First-principles data

At the DFT (PBEsol) level, MoFeNi2 (Pmmm, No. 47) (+1% equibiaxial strain in (001)) shows a N(E) within ~0.4 eV of EF of 0.993 states/eV per atom, a largest atomic spin magnetic moment of 2.266 μ_B, a total energy per atom referenced to zero strain of 3.184 meV per atom and a mean in-plane stress σ∥ (positive = tensile) of 4.575 GPa. According to DFT (r2SCAN), Th2P2SeS (P2_1/m, No. 11) (under 3 GPa) has a N(E) within ~0.4 eV of EF of 0.233 states/eV per atom. According to DFT (PBE), Sb7GaP4As4 (Pmm2, No. 25) (remark: doubtful) has a N(E) within ~0.4 eV of EF of 0.249 states/eV per atom. According to DFT (PBE), LiZn2O3 (C2/c) (on the lattice of LiMn2O3) (remark: doubtful) has a N(E) within ~0.4 eV of EF of 0.519 states/eV per atom. According to DFT (PBEsol), Si3Sn (P3m1, No. 156) (under 1.5 GPa) has a N(E) within ~0.4 eV of EF of 0.111 states/eV per atom. According to LAK, Ru3IrO8 (Cmmm, No. 65) has a N(E) within ~0.4 eV of EF of 0.484 states/eV per atom. According to DFT (r2SCAN), YTaSe2Te2 (P-6m2, No. 187) has a N(E) within ~0.4 eV of EF of 0.778 states/eV per atom. At the DFT-LDA level, AlB3As4 (C2/m, No. 12) shows a N(E) within ~0.4 eV of EF of 0.073 states/eV per atom. At the DFT (r2SCAN) level, MoNb3S4Se4 (P3m1, No. 156) (remark: doubtful) shows a N(E) within ~0.4 eV of EF of 0.526 states/eV per atom. According to DFT-LDA, FeI2 (P-3m1) (-4.5% biaxial strain in the (0001) plane, other dimensions held) has a N(E) within ~0.4 eV of EF of 1.194 states/eV per atom and a largest atomic spin magnetic moment of 3.189 μ_B. In experiments on unstrained FeI2 (P-3m1), the ordered moment is 3.7 μB (for Fe). At the DFT-LDA level, Pd4SiGe3 (P21/m) (at 6 GPa) shows a N(E) within ~0.4 eV of EF of 0.269 states/eV per atom. At the DFT (PBE) level, MnTe (Fm-3m, No. 225) (FM) shows a N(E) within ~0.4 eV of EF of 0.653 states/eV per atom, a spin polarization P close to the Fermi level of -22.56 % and a largest atomic spin magnetic moment of 4.228 μ_B. Experimentally, MnTe (NiAs type, P63/mmc) has an ordered moment of 5 μB (for Mn). According to DFT (PBE), GeSi14C (P3m1, No. 156) (+1.6% strain along [11-20], no Poisson relaxation) has a N(E) within ~0.4 eV of EF of 0.068 states/eV per atom. At the r2SCAN+rVV10 level, WSnS4 (Pmma, No. 51) (remark: doubtful: it relaxed to a cell whose proportions differ from the given one's by over 8%) shows a N(E) within ~0.4 eV of EF of 0.289 states/eV per atom. According to DFT (PBE), La2Pd4Ga3Al3 (P6/mmm, No. 191) ((10-10) plane strained biaxially by +2%, remaining dimensions unchanged) has a N(E) within ~0.4 eV of EF of 0.449 states/eV per atom, a total energy per atom referenced to zero strain of 10.46 meV per atom and a mean in-plane stress σ∥ (positive = tensile) of 4.156 GPa. According to DFT (PBEsol), cubic AlV2O4 (Fd-3m input geometry) has a N(E) within ~0.4 eV of EF of 0.615 states/eV per atom, a spin polarization P close to the Fermi level of 3.30 % and a largest atomic spin magnetic moment of 0.397 μ_B. At the DFT (PBEsol) level, Nb4Co7Cu (P2/m) (+1.5% uniaxial strain along [001]) shows a N(E) within ~0.4 eV of EF of 1.462 states/eV per atom, a total energy per atom referenced to zero strain of 2.364 meV per atom and a longitudinal stress in uniaxial tension (+) or compression (−) of 3.822 GPa. According to DFT (PBE), Ta7NbC8 (C2/m, No. 12) (+1% equibiaxial strain in (001)) has a N(E) within ~0.4 eV of EF of 0.329 states/eV per atom, a total energy per atom referenced to zero strain of 4.362 meV per atom and a mean in-plane stress σ∥ (positive = tensile) of 6.189 GPa. According to DFT (r2SCAN), HfMo2N3 (P-6m2, No. 187) (-2.4% equibiaxial strain in (0001)) has a N(E) within ~0.4 eV of EF of 0.370 states/eV per atom, a total energy per atom referenced to zero strain of 23.49 meV per atom and a mean in-plane stress σ∥ (positive = tensile) of -15.19 GPa. At the revTPSS level, Co3NiSi8 (Cmmm, No. 65) shows a N(E) within ~0.4 eV of EF of 0.254 states/eV per atom. According to DFT-LDA, NiSe2 (Pa-3, No. 205) has a N(E) within ~0.4 eV of EF of 0.570 states/eV per atom. At the DFT-LDA level, Ti2Mo2SeTe7 (P3m1, No. 156) (-1.6% equibiaxial strain in (0001)) shows a N(E) within ~0.4 eV of EF of 0.521 states/eV per atom, a total energy per atom referenced to zero strain of 5.245 meV per atom and a mean in-plane stress σ∥ (positive = tensile) of -1.977 GPa. At the rSCAN level, CoSb2O6 (P42/mnm) shows a N(E) within ~0.4 eV of EF of 0.056 states/eV per atom, a spin polarization P close to the Fermi level of -70.14 % and a largest atomic spin magnetic moment of 2.679 μ_B. In experiments on CoSb2O6 (P42/mnm), the ordered moment is 3.3 μB (powder, for Co, neutron diffraction). According to DFT (PBE), Co3Pd (Imm2, No. 44) (FM) has a N(E) within ~0.4 eV of EF of 0.938 states/eV per atom, a spin polarization P close to the Fermi level of -69.75 % and a largest atomic spin magnetic moment of 1.857 μ_B. At the DFT (PBEsol) level, WNbAlN3 (P-6) shows a N(E) within ~0.4 eV of EF of 0.265 states/eV per atom. At the rev-vdW-DF2 level, TaMoSn2S8 (Pmm2, No. 25) (remark: doubtful: it relaxed to a cell whose proportions differ from the given one's by over 8%) shows a N(E) within ~0.4 eV of EF of 0.448 states/eV per atom. According to DFT (PBE), Sn2GeC (Pm, No. 6) has a N(E) within ~0.4 eV of EF of 0.345 states/eV per atom. At the SCAN level, Pb3FeN3 (P6_3/m, No. 176) shows a N(E) within ~0.4 eV of EF of 0.539 states/eV per atom. At the LAK level, ZrMoSn2S4Se4 (P3m1, No. 156) shows a N(E) within ~0.4 eV of EF of 0.329 states/eV per atom. At the WC level, Ti3VO8 (Cmmm, No. 65) (remark: doubtful) shows a N(E) within ~0.4 eV of EF of 0.288 states/eV per atom and a spin polarization P close to the Fermi level of 84.39 %. According to optB86b-vdW, V3CrO8 (Cmmm, No. 65) has a N(E) within ~0.4 eV of EF of 0.462 states/eV per atom, a spin polarization P close to the Fermi level of 66.60 % and a largest atomic spin magnetic moment of 2.402 μ_B. According to DFT (PBE), Mo3P (I-42m, No. 121) (+1.6% strain along [100], no Poisson relaxation) has a N(E) within ~0.4 eV of EF of 0.695 states/eV per atom.